Formula, Space group, Case, Method, Remark, Result, experiment
cubic titanium trialuminide, -, +3% shear strain between [110] and [001], r²SCAN, -, wavenumber of the lowest-lying optical phonon at the Brillouin zone centre (negative if imaginary) 268.1 1/cm, -
Cs2Ba2AsSb, P4mm, at 2 GPa, r²SCAN, -, "wavenumber of the lowest-lying optical phonon at the Brillouin zone centre (negative if imaginary) 30.70 1/cm; orientationally averaged electronic relative permittivity ε_r,∞ 6.271; static refractive index n(0) averaged over directions 2.504", -
Ti2PdCu, P4/mmm, -, r²SCAN, -, wavenumber of the lowest-lying optical phonon at the Brillouin zone centre (negative if imaginary) 96.91 1/cm, -
Ti2W, I4/mmm, "+3% biaxial strain in the (001) plane, other dimensions held", r²SCAN, -, wavenumber of the lowest-lying optical phonon at the Brillouin zone centre (negative if imaginary) 142.4 1/cm, -
Nb4GaGeC2, P-6m2, -, PET-OMat-S (machine-learned potential), -, wavenumber of the lowest-lying optical phonon at the Brillouin zone centre (negative if imaginary) 88.09 1/cm, -
Mo3WN2, Pmm2, +2% uniaxial strain along [001], PET-OMat-S (machine-learned potential), -, wavenumber of the lowest-lying optical phonon at the Brillouin zone centre (negative if imaginary) 120.7 1/cm, -
InAl4Sb4P, Cm, -, HSE, -, wavenumber of the lowest-lying optical phonon at the Brillouin zone centre (negative if imaginary) 47.05 1/cm, -
ZrAuAg2, Pmm2, -, GGA-PBEsol, -, wavenumber of the lowest-lying optical phonon at the Brillouin zone centre (negative if imaginary) 82.74 1/cm, -
diamond (carbon), -, +2.25% shear strain between [001] and [110], HISS, -, wavenumber of the lowest-lying optical phonon at the Brillouin zone centre (negative if imaginary) 1403 1/cm, -
zinc germanium arsenide, R3m, -, r²SCAN, "metallic, and in good metals electrons carry most of the heat; the lattice part leaves out scattering by electrons, so may be too high", "wavenumber of the lowest-lying optical phonon at the Brillouin zone centre (negative if imaginary) 58.95 1/cm; lattice thermal conductivity (κ_xx + κ_yy + κ_zz)/3 at room temperature 14.76 W/(m K); κ_L (⊥ c, 300 K) 16.58 W/(m K); lattice thermal conductivity in the c direction at room temperature 11.11 W/(m K); direction-averaged lattice contribution to the thermal conductivity at room temperature with every element isotopically pure 15.19 W/(m K)", "ZnGeAs2 (I-42d): thermal conductivity = 11 W/(m K) (300 K), thermal conductivity = 0.11 W/(cm K), or 11 W/(m K) (300 K)"
EuSrSb2As2, Pm, -, MACE-MPA-0 (machine-learned potential), -, wavenumber of the lowest-lying optical phonon at the Brillouin zone centre (negative if imaginary) 44.69 1/cm, -
Rb2TeS2, Cmc2_1, "+3% biaxial strain in the (001) plane, other dimensions held", r²SCAN, -, "wavenumber of the lowest-lying optical phonon at the Brillouin zone centre (negative if imaginary) 34.63 1/cm; orientationally averaged electronic relative permittivity ε_r,∞ 4.341; static refractive index n(0) averaged over directions 2.084", -
SnPtO4, Cmmm, -, GGA-PBEsol, -, wavenumber of the lowest-lying optical phonon at the Brillouin zone centre (negative if imaginary) -90.13 1/cm, -
cesium borohydride, F-43m, -, LDA, -, "wavenumber of the lowest-lying optical phonon at the Brillouin zone centre (negative if imaginary) 178.6 1/cm; orientationally averaged electronic relative permittivity ε_r,∞ 2.597; static refractive index n(0) averaged over directions 1.611; n_e − n_o 0.000", CsBH4 (Fm-3m): refractive index = 1.498 (at 589 nm)
Hf4AuZnN2, P-6m2, -, GGA-PBEsol, -, wavenumber of the lowest-lying optical phonon at the Brillouin zone centre (negative if imaginary) 45.15 1/cm, -
Mg3Cu2ZnO6, Pm, -, rVV10, -, wavenumber of the lowest-lying optical phonon at the Brillouin zone centre (negative if imaginary) 31.87 1/cm, -
Ba2PdO4, Cmmm, -, LDA, -, wavenumber of the lowest-lying optical phonon at the Brillouin zone centre (negative if imaginary) 67.28 1/cm, -
Sc2In2YN5, R3m, -, GGA-PBEsol, -, "wavenumber of the lowest-lying optical phonon at the Brillouin zone centre (negative if imaginary) 78.82 1/cm; orientationally averaged electronic relative permittivity ε_r,∞ 9.342; κ_L (⊥ c, 300 K) 9.529 W/(m K); static refractive index n(0) averaged over directions 3.056", -
MoSi2-type Au2Al, -, +0.8% uniaxial strain along [110], HSE, -, wavenumber of the lowest-lying optical phonon at the Brillouin zone centre (negative if imaginary) 83.30 1/cm, -
Pb2NiF6, P-3, on the lattice of Sn2NiF6, rVV10, -, wavenumber of the lowest-lying optical phonon at the Brillouin zone centre (negative if imaginary) 59.90 1/cm, -
SnGe4, R3m, -0.8% uniaxial strain along [0001], GGA-PBEsol, -, wavenumber of the lowest-lying optical phonon at the Brillouin zone centre (negative if imaginary) 35.66 1/cm, -
Al4InP3Se3, Pmm2, -, r2SCAN+D3(BJ)-ATM, -, "wavenumber of the lowest-lying optical phonon at the Brillouin zone centre (negative if imaginary) 51.19 1/cm; orientationally averaged electronic relative permittivity ε_r,∞ 6.609; static refractive index n(0) averaged over directions 2.571", -
Mo2Cu3Ni, P-6m2, on the lattice of Mo2Ru3Ni, PET-OMat-S (machine-learned potential), -, wavenumber of the lowest-lying optical phonon at the Brillouin zone centre (negative if imaginary) 60.64 1/cm, -
Sr2Ag, Pnnm, -, GGA-PBEsol, -, wavenumber of the lowest-lying optical phonon at the Brillouin zone centre (negative if imaginary) 39.48 1/cm, -